We ran DFT-PBE on BaSrZr$_{2}$O$_{6}$ in #44 (under uniaxial strain of +1.2% in the [001] direction) and found that its strain energy per atom is 1.435 meV per atom and its axial stress under uniaxial loading (tensile positive) is 2.705 GPa.
As measured, unstrained MoS2 (P63/mmc) has a highest zone-centre phonon of 470 cm⁻¹ (300 K, infrared reflectivity). When rhombohedral MoS$_{2}$ (under uniaxial strain of +1.2% in the [11$\bar{2}$0] direction) is calculated with PBE+D3(BJ) (remark: without LO-TO splitting), the highest-frequency Γ mode without LO–TO splitting is 461 1/cm.
We ran PET-OMAD-S (machine-learned potential) on Ga$_{2}$NP in #156 and found that its cell volume per atom is 15.5 Å3/atom.
When YScTaNbO$_{8}$ in #3 (-3.6% strain along the [001] axis, no transverse cell relaxation) is calculated with DFT-r2SCAN, the effective mass of electrons is 2.28 m₀.
When sinoite (Si$_{2}$N$_{2}$O) is calculated with DFT-HSE06, the calculated lowest direct bandgap is 6.562 eV.
When MgZnO$_{2}$ in #12 (under uniaxial strain of +1% in the [001] direction) is calculated with MACE-MPA-0 (machine-learned potential), the cell volume per atom is 10.0 Å3/atom.
When YScInN$_{3}$ in #156 (under biaxial strain of -2.4% in the (11$\bar{2}$0) plane) is calculated with DFT-PBEsol, the cell parameter a is 3.270 angstrom, the length of lattice vector c is 7.743 angstrom, the crystallographic density D$_{x}$ is 6.602 g/cc, the mean nearest-neighbour distance is 2.247 angstrom, the shortest In–neighbor distance in the first coordination shell is 2.261 angstrom and the largest In–ligand distance in the first coordination shell is 2.350 angstrom.
We ran DFT-r2SCAN on hcp Re in P63/mmc (at 15 GPa) and found that its ΔV/V$_{0}$ is -3.436 %.
We ran PBE+U on Mg$_{2}$ZrTiO$_{6}$ in #87 (remark: doubtful) and found that its directionally averaged hole effective mass (harmonic mean) is 0.915 m₀.
When unstrained SnS2 (CdI2 type, P-3m1) is measured, the smallest direct gap is 2.88 eV (single crystal, forbidden direct transitions, optical absorption). When berndtite (SnS$_{2}$) in #164 (under +3% shear between [11$\bar{2}$0] and [1$\bar{1}$00]) is calculated with DFT-PBEsol, the calculated lowest direct bandgap is 1.576 eV.
When NbWTaSi$_{6}$ in #42 is calculated with DFT-PBEsol, the formation energy per atom is -0.51 eV per atom.
When Mo2S3Te in Pmn21 is calculated with optB86b-vdW (remark: doubtful), the effective mass of electrons is 0.52 m₀.
When SnReS$_{4}$ in #74 is calculated with DFT-PBEsol, the calculated VBM–CBM gap is 0.00 eV.
When Pd3Cd3Al2 in Pmm2 is calculated with DFT-r2SCAN, the calculated VBM–CBM gap is 0.00 eV.
We ran DFT-PBEsol on Sc$_{3}$InAlN$_{5}$ in #107 (under biaxial strain of +3% in the (110) plane) and found that its calculated VBM–CBM gap is 0.29 eV.
When moncheite (PtTe$_{2}$) (under biaxial strain of -0.5% in the (10$\bar{1}$0) plane) is calculated with DFT-PBEsol, the average DOS within approximately ±0.2 eV of the Fermi level is 0.390 states/eV per atom, the average band velocity magnitude at E$_{F}$ is 5.632 10⁵ m/s, the strain energy per atom is 0.426 meV per atom and the average of the two in-plane principal stresses (tension taken as positive) is -0.574 GPa.
We ran DFT-PBE on Tb$_{2}$Ni$_{12}$As$_{7}$ in #174 (remark: 4f levels left out) and found that its calculated k-mesh bandgap (can be wider than the actual bandgap, values under 0.1 eV given as 0) is 0.00 eV.
We ran DFT-PBEsol on KScNb2O6 in I-42m and found that its formation energy per atom is -2.66 eV per atom.
Experiment gives unstrained PtS2 (P-3m1) a volume of 18.26 Å³/atom (diffraction). When PtS$_{2}$ in #164 (under uniaxial strain of +1% in the [1$\bar{1}$00] direction) is calculated with optB88-vdW, the cell volume per atom is 18.8 Å3/atom.
When Sb$_{2}$TeSe in #156 is calculated with PBE+D3 (remark: doubtful: it includes the strain energy of another functional's geometry), the formation energy per atom is -0.17 eV per atom.
We ran DFT-PBEsol on SiCO$_{4}$ in #20 (-3.6% strain along the [001] axis, no transverse cell relaxation) and found that its directionally averaged hole effective mass (harmonic mean) is 1.843 m₀, its strain energy per atom is 5.098 meV per atom and its axial stress under uniaxial loading (tensile positive) is -3.856 GPa.
We ran DFT-PBE on HfZrTiN$_{3}$ in #156 and found that its average DOS within approximately ±0.2 eV of the Fermi level is 0.343 states/eV per atom.
We ran DFT (LDA) on InNa3O2 in Pmmm and found that its calculated VBM–CBM gap is 0.00 eV.
When yavapaiite-type BaGeP$_{2}$O$_{8}$ in #12 (-3% strain along the [100] axis, no transverse cell relaxation) is calculated with DFT-PBE, the effective mass of electrons is 0.64 m₀.
We ran DFT (LDA) on ZrHf$_{3}$O$_{8}$ in #47 (remark: doubtful: it includes the strain energy of another functional's geometry) and found that its formation energy per atom is -3.81 eV per atom.
When ZrVSi$_{4}$ in #13 is calculated with DFT-PBEsol, the average DOS within approximately ±0.4 eV of the Fermi level is 0.373 states/eV per atom.
When ZrSi$_{5}$N$_{8}$ in #6 (under biaxial strain of -0.8% in the (100) plane) is calculated with DFT-PBE, the largest N–ligand distance in the first coordination shell is 1.832 angstrom and the strain component in the direction normal to (100) is 0.668 %.
We ran SevenNet-l3i5 (machine-learned potential) on VCo$_{3}$N in #221 and found that its lowest optical phonon frequency at Γ (imaginary shown as negative) is 105.2 1/cm.
When tetragonal BiOCl in #129 (under uniaxial strain of +1.5% in the [110] direction) is calculated with PBE+D3(BJ), the strain energy per atom is 1.620 meV per atom and the axial stress under uniaxial loading (tensile positive) is 1.925 GPa.
When Li4MnCo3O8 in P2/m is calculated with DFT-PBE, the shortest Co nearest-neighbor distance is 1.939 angstrom.
When BaMgBi2Sb2 in Cm is calculated with PET-OMAD-S (machine-learned potential), the formation energy per atom is -0.32 eV per atom.
Experimentally, unstrained WS2 (P63/mmc) has a band gap of 1.4 eV (indirect, bulk). We ran DFT (LDA) on WS$_{2}$ in #194 (+4.5% biaxial strain parallel to (0001), zero out-of-plane strain) and found that its calculated VBM–CBM gap is 0.41 eV.